formula; space group; case; expt.; method; cell volume per atom [Å³/atom]
RbKCdO2; I4mm; -; -; r²SCAN; 23
AlTaO4 (aluminum tantalate); F-43m; -; AlTaO4 (C2/m): volume = 11.73 Å³/atom (diffraction); PET-OMAD-S (machine-learned potential); 24
LiKMoO4; I-4; -; -; r²SCAN; 19
antifluorite magnesium silicide; -; (110) plane strained biaxially by +3%; unstrained Mg2Si (Fm-3m): volume = 21.34 Å³/atom (diffraction); HSE; 22
SnCl3; C2/m; -; -; r²SCAN+D3(BJ); 34
MgS (magnesium sulfide); Pmmn; -; MgS (Fm-3m): volume = 17.61 Å³/atom (diffraction); r²SCAN; 24
zinc blende beryllium selenide; F-43m; (110) plane strained biaxially by +1.6%; -; GGA-PBEsol; 17
Ti2Rh2Co3Ni; Fmmm; -; -; GGA-PBEsol; 12
chalcopyrite silver indium selenide; I-42d; -; volume = 27.27 Å³/atom (diffraction); PET-OMAD-S (machine-learned potential); 27
ordered ZrNbAl0.5Ga0.5; Cmcm; -; -; HSE12s; 19
Sc2GaZr3N6; C2/m; -; -; MACE-MPA-0 (machine-learned potential); 12
CrNi5; P-62m; -; -; r²SCAN; 11
Ca2CuGa; Fm-3m; -; -; SCAN; 23
ReSTe; F-43m; -; volume = 21.11 Å³/atom (296 K, diffraction); MACE-MPA-0 (machine-learned potential); 22
YInGe2O7; C2; (001) plane strained biaxially by -1%; -; r²SCAN+rVV10+SOC; 13
Ti4ZnC2P; P-6m2; -; -; r²SCAN; 13
Ba2SrH3O3Br3; R3; ε_[11-20] = +1%, uniaxial; -; GGA-PBEsol; 20
FrKF2; R-3m; -3.6% biaxial strain in the (0001) plane; -; r²SCAN+SOC; 23
ordered PdAl0.5Ga0.5Te4; P-1; -; -; SG4; 25
ordered PbMgS1.5Se0.5; Pmm2; -; -; r²SCAN; 30
W3TaRh2; Fmm2; -; -; BEEF-vdW; 16
Ta2NbRu; P4/mmm; (100) plane strained biaxially by -0.75%; -; r²SCAN; 17
Mo2N (dimolybdenum nitride); P-31m; -; Mo2N (I41/amd): volume = 11.76 Å³/atom (diffraction); r²SCAN; 12
Ba3In2O6; I4/mmm; ε_[110] = +2%, uniaxial; unstrained Ba3In2O6 (I4/mmm): volume = 17.33 Å³/atom (diffraction); GGA-PBEsol; 17